According to r2SCAN+D3(BJ), InGaS3 (Cmc21) (+1% strain applied along the [001] axis) has a mean atomic volume of 22.4 Å³/atom.
At the PBEsol level, Mn3FePd4 (P2/m) shows a density of 9.569 g cm⁻³, an average nearest-neighbour interatomic distance of 2.648 Å, a lattice parameter a of 4.507 Å, a b-axis length of 2.836 Å, a lattice parameter c of 8.992 Å and an angle β between the conventional lattice vectors a and c of 102.6 °.
At the GFN1-xTB (tight binding) level, NbS2 (R-3m) (under uniaxial strain of -3% in the [11-20] direction, other dimensions fixed) shows an average DOS within approximately ±0.2 eV of the Fermi level of 1.034 states/eV per atom, an avg. Fermi velocity vF of 2.170 10⁵ m/s, a ΔE vs. the undeformed cell of 3.638 meV per atom and a uniaxial normal stress (compression negative) of -2.703 GPa.
According to PBEsol, Sc4AgZn2In (R-3m) has an average DOS within approximately ±0.2 eV of the Fermi level of 0.884 states/eV per atom.
According to r2SCAN+D3(BJ), C8H4N2S2 (P21/c) (under 6 GPa pressure) has an electron effective mass m* of 3.36 m0.
According to PBEsol, Rb2PbSb2 (Ibam) (remark: doubtful: the gap is so narrow that the bands may be inverted) has an electron effective mass m* of 1.06 m0.
According to r2SCAN-L, Mn3Ta5 (P4/mmm) has a reflectivity R(λ = 589 nm) of 61.52 %, a refractive index at a wavelength of 589 nm of 4.807, a refractive index at a wavelength of 193 nm of 1.508 and a 193 nm extinction coefficient of 2.948.
At the SevenNet-l3i5 (machine-learned potential) level, ZnSnO3 (R32) shows a mean atomic volume of 11.9 Å³/atom.
At the PBEsol level, VPO5 (P4/nmm) (initially P4/nmm) shows an incompressibility of 51 GPa.
At the SCAN+rVV10 level, SnSTe (P3m1) shows a mean atomic volume of 27.6 Å³/atom.
At the HISS level, Pd5Ag (C2/m) (+2% (001) biaxial strain) shows an average DOS within approximately ±0.2 eV of the Fermi level of 0.892 states/eV per atom.
At the r²SCAN level, Y2SiCrO8 (I-4) (on the lattice of Y2SiMoO8) shows an electron effective mass m* of 3.22 m0.
At the PBEsol level, Ca2PtPdPb4 (Amm2) shows a mean atomic volume of 24.6 Å³/atom.
At the HSE06 level, PdCo2PtIn2 (P3m1) shows a mean atomic volume of 16.3 Å³/atom.
According to SevenNet-l3i5+D3(BJ) (machine-learned potential), C16H10ZnN4O2 (P-1) (-1.2% strain applied along the [100] axis) has a ΔE vs. the undeformed cell of 0.047 meV per atom and a uniaxial normal stress (compression negative) of -0.092 GPa.
At the HSE06 level, Y2NiAl4Ge2 (I4/mmm) (-3.6% (110) biaxial strain) shows an average DOS within approximately ±0.2 eV of the Fermi level of 0.277 states/eV per atom.
At the PET-MAD-S 1.6 (machine-learned potential) level, Ca2LaNbO6 (P21/c) shows a mean atomic volume of 13.9 Å³/atom.
According to SCAN0, Ba2TeSe (P4/mmm) has a mean atomic volume of 34.5 Å³/atom.
At the r²SCAN level, KLaIn2Cl6 (R3) shows a mean atomic volume of 34.5 Å³/atom.
At the r²SCAN level, Ta4VMn5 (P4/mmm) (-1% (001) biaxial strain) shows a lattice parameter a of 2.982 Å, a lattice parameter c of 15.12 Å, a density of 12.96 g cm⁻³, an average nearest-neighbour interatomic distance of 2.586 Å, a shortest Ta–neighbor distance in the first coordination shell of 2.610 Å and a longest Ta bond length in the first coordination shell of 3.077 Å.
At the PBEsol level, Pb2TeSe (P4mm) shows an average DOS within approximately ±0.4 eV of the Fermi level of 0.318 states/eV per atom.
In experiments on unstrained YbNiIn2 (Cmcm), the volume is 21.08 Å³/atom (diffraction). According to r²SCAN, YbNiIn2 (Cmcm) (-2% strain applied along the [010] axis) has a mean atomic volume of 20.5 Å³/atom.
At the LAK level, MnPtSe4 (C2/m) (remark: doubtful: it includes the strain energy of another functional's geometry) shows an enthalpy of formation of -0.46 eV/atom.
At the OFR2 level, NbMoCu3Al3 (Pmm2) (under uniaxial strain of +2.4% in the [001] direction, other dimensions fixed) shows an average DOS within approximately ±0.2 eV of the Fermi level of 0.587 states/eV per atom.
At the WC level, Li4NCl (R-3m) (-1.5% biaxial strain in the (10-10) plane) shows a ΔE vs. the undeformed cell of 1.844 meV per atom and a ⟨σ∥⟩ (tension positive) of -1.429 GPa.
At the MACE-MPA-0 (machine-learned potential) level, Cd2Mg2SeTe3 (P3m1) (remark: without LO-TO splitting) shows a highest-frequency Γ mode without LO–TO splitting of 248 cm⁻¹.
At the r²SCAN level, CsVN2 (Fd-3m) shows a calculated band gap Eg of 0.77 eV.
At the PBEsol level, CsInBiH (P3m1) (+1% biaxial strain in the (0001) plane) shows an onset energy of strong light absorption (abs. coeff. 10/μm) of 1.406 eV, a reflectivity R(λ = 589 nm) of 37.64 %, a refractive index at a wavelength of 589 nm of 3.698, a 589 nm extinction coefficient of 1.284, a refractive index at a wavelength of 193 nm of 0.624 and a 193 nm extinction coefficient of 1.419.
At the HSE06 level, Ti2RhNiAg2Al2 (F222) (remark: doubtful: it includes the strain energy of another functional's geometry) shows an enthalpy of formation of -0.33 eV/atom.
At the r²SCAN level, IrSbS (P21/c) shows an avg. NN distance at the S site (4 neighbors) of 2.469 Å.
In the lab, BaZrO3 (Pm-3m) shows a volume of 14.73 Å³/atom (diffraction). At the AM05 level, BaZrO3 (I4/mcm) shows a mean atomic volume of 14.7 Å³/atom.
According to r²SCAN, WMo4Si3 (I4/mcm) (+0.75% shear strain between [100] and [001]) has a reflectivity R(λ = 589 nm) of 50.96 %, a refractive index at a wavelength of 589 nm of 3.546, a 589 nm extinction coefficient of 2.873, a refractive index at a wavelength of 193 nm of 2.171 and a 193 nm extinction coefficient of 2.118.